rutile MgF2 [P42/mnm] | PBE | static permittivity: 5 [experimental value: static permittivity 5.1]
rock-salt YbSe [Fm-3m] | PBEsol | static permittivity: 12
shcherbinaite (V2O5), at 2 GPa | PBE+U+D3(BJ)-ATM | static permittivity: 17 [experimental value: V2O5 (Pmmn) at ambient pressure: static permittivity 13.8]
HgNa2O2 [I4/mmm], +0.8% biaxial strain in the (001) plane | PBE | static permittivity: 7
TiSiC2 [P3m1], on the lattice of ZrSiC2 | PBE | static permittivity: 21
3C-SiC [F-43m], -0.5% biaxial strain in the (001) plane | PBEsol | static permittivity: 10 [experimental value: unstrained SiC (3C, F-43m): static permittivity 9.7 (298 K)]
ScAlN2 [C2/m], +3% biaxial strain in the (001) plane | PBEsol | static permittivity: 88
cubic ZnS, +2.4% uniaxial strain along [111], other dimensions held | PBEsol | static permittivity: 9 [experimental value: unstrained ZnS (F-43m): static permittivity 8.9 (300 K, oscillator fit to infrared reflectivity)]
NaCl [P63/mmc], started as wurtzite | PBE+D2 | static permittivity: 4 [experimental value: NaCl (halite, Fm-3m): static permittivity 5.9 (at 1 MHz)]
PbFCl-type ZrOS, +1% biaxial strain in the (001) plane | LDA (remark: doubtful) | static permittivity: 21
ZrHfO4 [I-4m2], +4.5% shear strain between [110] and [001] | r2SCAN+D3(BJ)-ATM | static permittivity: 14 [experimental value: Hf0.5Zr0.5O2 (alloy, mixed orthorhombic/tetragonal): static permittivity 36 (298 K, 10 nm ALD film, oxygen-rich (10 s ozone dose), 1 kHz, zero bias, small-signal capacitance)]
AlP [P63mc], at 10 GPa | PBE | static permittivity: 10 [experimental value: AlP (F-43m) at ambient pressure: static permittivity 9.8 (compilation)]
BaCaFeH6 [F-43m] | PBEsol (remark: doubtful) | static permittivity: 15
cubic K2SiF6 [Fm-3m], +2% biaxial strain in the (001) plane | r2SCAN | static permittivity: 5
hexagonal La2O3 [P-3m1] | r2SCAN+D4 | static permittivity: 25 [experimental value: static permittivity 30 (approximate)]
SnHf3O8 [P-43m] | PBEsol (remark: doubtful: two programs disagree under PBEsol) | static permittivity: 34 [experimental value: SnHf3O8 (alloy, Pbcn): static permittivity 13 (dielectric measurement)]